SCAN+rVV10 gives xenon (Xe) (Fm-3m) a cell volume per atom of 58.4 A^3/atom.
DFT-r2SCAN predicts that Zr4V2Ge5 (Ibam) has a cell volume per atom of 17.3 A^3/atom.
DFT-r2SCAN predicts that Ge3C4 (C2/m) has a cell volume per atom of 11.2 A^3/atom.
Measurements on C18H8N4O2 (C2/m) at ambient pressure find a volume of 10.04 Å³/atom (296 K, diffraction). HSE06+D3 predicts that C18H8N4O2 (C2/m) (at 6 GPa) has a cell volume per atom of 8.1 A^3/atom.